DFT results

## ordered Zr0.5Ti0.5O2 (I41/amd)
HSE06 results
calculated bandgap: 5.10 eV
expt.: Zr0.5Ti0.5O2 (alloy, Pbcn): band gap = 3.65 eV (diffuse reflectance at room temperature)

## CaO3Zr (R3c)
DD-r2SCANH with spin-orbit coupling results
calculated bandgap: 7.12 eV

## PdGeS (Pmn21)
HSE06 results
calculated bandgap: 0.00 eV

## Cl2InTl (Pmmn)
DD-RSH-CAM with spin-orbit coupling results
calculated bandgap: 2.58 eV

## Ge5Sb2Se8 (Cm)
HSE06 results
calculated bandgap: 0.52 eV

## SrCdZnP2 (P21/m)
r2SCAN results
calculated bandgap: 1.01 eV

## O5TeTlV (Pna21)
DD-r2SCANH with spin-orbit coupling results
calculated bandgap: 4.04 eV

## Ag2Te (P4/nmm), spin polarisation off
HSE06 results
calculated bandgap: 1.67 eV
expt.: Ag2Te (P21/c): band gap = 0.02 eV

## MoSeS (P-6m2)
HSE06+D3 results
calculated bandgap: 1.07 eV
expt.: MoSeS (Janus 1H monolayer, P3m1): optical gap = 1.75 eV (monolayer, 77 K, photoluminescence)

## Li2O13Ti6 (C2/m)
HSE06 results
calculated bandgap: 4.69 eV
expt.: band gap = 3.52 eV (powder)

## In2GaAlP4 (I-42m)
DD-RSH-CAM with spin-orbit coupling results
calculated bandgap: 2.22 eV
expt.: Al0.25Ga0.25In0.5P (alloy, F-43m): band gap = 2.25 eV (disordered alloy, at direct-indirect crossover composition)

## cubic perovskite Br3CaRb
HSE06 results
calculated bandgap: 5.32 eV

## CaDyReH6 (F-43m)
HSE06 results
remark: 4f levels left out
calculated bandgap: 3.04 eV

## antiperovskite HLi3Se
r2SCAN results
calculated bandgap: 4.23 eV

## CaF4OTi (Cc)
HSE06 results
calculated bandgap: 5.75 eV

## HfTe (P-6m2)
r2SCAN+D4 results
calculated bandgap: 0.00 eV